DFT results

We ran rev-vdW-DF2 on TiNb₂Mo₃ (space group P4/mmm, tetragonal) and found that its calculated band gap is 0.00 eV. We ran HISS+SOC on SnZr₃STe₇ (space group P3m1, trigonal) and found that its calculated band gap is 0.00 eV. When Pb3Sn3S4Se2 (space group P3m1) is calculated with HSE06, the calculated band gap is 0.43 eV. When W₃MoS₃Se₅ (space group P3m1, trigonal) is calculated with r2SCAN+rVV10, the calculated band gap is 0.73 eV. We ran CAM-B3LYP+SOC on Hg3ZnS3Se (space group Pm) and found that its calculated band gap is 3.10 eV. We ran HSE06+D3(BJ) on Cd₅HgS₄Se₂ (space group C2, monoclinic) and found that its calculated band gap is 1.60 eV. We ran HSE06 on InSn (space group P4/mmm, tetragonal) and found that its calculated band gap is 0.00 eV. Experimentally, InSn (phase not stated) has a band gap of 0 eV (a metal, no gap). When W₂AuPd₃ (space group Pmm2, orthorhombic) (uniaxial [001] strain of +2.4%) is calculated with LDA, the calculated band gap is 0.00 eV. When Rb₂SCl₆ (space group Fm-3m, cubic) is calculated with WC, the calculated band gap is 2.14 eV. We ran PBEsol on Sn₄SiGe₃ (space group Cm, monoclinic) (uniaxially strained by +1% along [001], zero transverse strain) and found that its calculated band gap is 0.00 eV. We ran HISS on CuPbSeTe (space group Pmc2₁, orthorhombic) (at the lattice parameters of SnPbSeTe) and found that its calculated band gap is 0.00 eV. We ran r2SCAN on ZnSiN2 (space group I-42d) (+2.4% biaxial strain in the (001) plane, other dimensions held) and found that its calculated band gap is 3.40 eV. We ran HSE06 on YZnSn₂ (space group P4/nmm, tetragonal) ((001) biaxial strain, ε = -0.5%) and found that its calculated band gap is 0.00 eV. When Zn8SeTe7 (space group P3m1) (-1% biaxial strain in the (10-10) plane) is calculated with TASK, the calculated band gap is 1.91 eV. When Ba4MgTe5 (space group R-3m) is calculated with HSE06, the calculated band gap is 2.15 eV. When Ga₇As₃Sb₄ (space group R3m, rhombohedral) is calculated with r2SCAN, the calculated band gap is 0.00 eV. When TiTa4Mo (space group C2/m) (+0.75% uniaxial strain along [100]) is calculated with r2SCAN, the calculated band gap is 0.00 eV. When WZnAl₂ (space group I-4m2, tetragonal) ((001) biaxial strain, ε = +1%) is calculated with WC+SOC, the calculated band gap is 0.00 eV. We ran r2SCAN on BaYZn₄ (space group C2/m, monoclinic) and found that its calculated band gap is 0.00 eV. When Rb5AuI4 (space group I4/mmm) (+1.5% biaxial strain in the (001) plane) is calculated with HISS, the calculated band gap is 3.56 eV. When In₂GaAlAs₄ (space group I-4, tetragonal) (at the lattice parameters of In₂GaAlP₄) is calculated with MS-B86bl, the calculated band gap is 1.21 eV. We ran DD-RSH-CAM on NaCaScF₆ (space group P3, trigonal) and found that its calculated band gap is 13.40 eV. We ran r2SCAN on LaY₃O₆ (space group Cm, monoclinic) and found that its calculated band gap is 4.50 eV. We ran HSE06 on Mg₃V₂O₈ (space group Cmce, orthorhombic) ((100) biaxial strain, ε = +1%) and found that its calculated band gap is 4.94 eV. Measurements on unstrained Mg3V2O8 (Cmce) find an optical gap of 3.85 eV (fundamental absorption boundary, optical absorption). We ran HSE06 on 2H-SiGe and found that its calculated band gap is 1.01 eV. Experiment gives Si0.5Ge0.5 (alloy, amorphous) an optical gap of 1.43 eV (film, hydrogenated a-Si,Ge:H, about 50 at.% Ge, magnetron sputtered, Tauc plot). When AgSnBr3 (space group P1) (on the lattice of AgSnCl3) is calculated with ωB97X, the calculated band gap is 7.11 eV. When SrCF (space group C2/m) is calculated with mBJ, the calculated band gap is 5.05 eV. When BAl₃N₂P₂ (space group P3m1, trigonal) is calculated with LDA, the calculated band gap is 0.00 eV. When Cu10SnGe (space group C2/m) (at 3 GPa) is calculated with HISS, the calculated band gap is 0.00 eV. When LiO (space group P-62m, hexagonal) is calculated with LDA, the calculated band gap is 2.06 eV. As measured, LiO (P63/mmc) has an optical gap of 3.0 eV (powder, 295 K, UV/Vis diffuse reflectance). When NiAs-type TiAs is calculated with rev-vdW-DF2, the calculated band gap is 0.00 eV. We ran HSEsol on CuZnIn₂ (space group P6₃/mmc, hexagonal) and found that its calculated band gap is 0.00 eV.